Computed values

We ran DFT-r2SCAN on Nb5Rh (Cmmm) and found that its bulk modulus is 196 GPa.
When tetragonal W7Zr (No. 123) is calculated with r²SCAN with the coupling to phonons, the Sommerfeld coefficient γ in r2SCAN is 9.13 mJ/(mol K²).
When tetragonal Al2BeSiN4 (No. 121) is calculated with DFT-HSE06, the lattice thermal conductivity in HSE06 at 300 K in the best direction is 126.75 W/(m K).
We ran r²SCAN+DMFT at 600 K with U = 12 eV on orthorhombic OsNiO4 (No. 65) (u: 12.0, double counting: following, bands: r2scan, kelvin: 600) and found that its resistivity's change with a tenth of the assumed scattering rate is 27 %, its paramagnet's power factor at 600 K by DMFT is 0.1 μW/(cm K²) and its paramagnet's electronic thermal conductivity at 600 K by DMFT is 3.5 W/(m K).
When monoclinic Ag2Ba3S4 (No. 12) is calculated with a model fitted to full electron-phonon transport (PBEsol, on bands fitted to HSE06's), the best power factor with electrons, as a mean over directions, by a model fitted to full matrix elements is 2.0 μW/(cm K²).
When orthorhombic CrYB4 (No. 55) (non-spin-polarized) is calculated with DFT-r2SCAN, the volume is 9.7 Å³ per atom. As measured, CrYB4 (Pbam) has a volume of 9.87 Å³/atom (diffraction).
We ran DFT-PBEsol on orthorhombic nickel monosilicide (No. 62) and found that its net moment is 0.00 μB per atom.
When a (10-16)-oriented trigonal Mo4W2Nb3 surface (No. 164) is calculated with DFT-r2SCAN, the work function is 3.94 eV.
When monoclinic HgLa2S4 (No. 12) is calculated with DFT-r2SCAN, the lattice thermal conductivity along a at 300 K by the Boltzmann equation in r2SCAN is 2.85 W/(m K), the lattice thermal conductivity along b at 300 K by the Boltzmann equation in r2SCAN is 3.04 W/(m K), the lattice thermal conductivity along c at 300 K by the Boltzmann equation in r2SCAN is 2.92 W/(m K), the free path beyond which half of the heat is carried at 300 K by the Boltzmann equation in r2SCAN is 73.9 nm, the mean lattice thermal conductivity with one isotope of each element at 300 K by the Boltzmann equation in r2SCAN is 2.73 W/(m K) and the share of the heat-carrying phonons' scattering that is by four-phonon collisions at 300 K by the Boltzmann equation in r2SCAN is 8.9 %.
We ran r²SCANh on tetragonal Hg2GeSe4 (No. 82) and found that its electronic permittivity is 8.32, its lowest optical vibration at Γ is 36 cm⁻¹ and its highest vibration at Γ, with the longitudinal shift is 294 cm⁻¹.
When cubic barium indium niobate (No. 225) is calculated with DFT-HSE06, the calculated band gap is 5.20 eV.
We ran r²SCAN+U on cubic SnCu6O8 (No. 225) and found that its largest atomic moment is 0.62 μB, its magnetisation is 0.00 T and its lead of parallel spins over the best other order is -48 meV per magnetic atom.